{"compound": "SiC", "space_group": "P63/mmc", "system": "at 2 GPa", "method": "vdW-DF2", "mean atomic volume [Å3/atom]": 15.2, "lab value": "SiC (R3m) at ambient pressure: volume = 10.36 Å³/atom (diffraction)"}
{"compound": "GaBaGeH", "space_group": "P3m1", "method": "r²SCAN", "mean atomic volume [Å3/atom]": 21.4}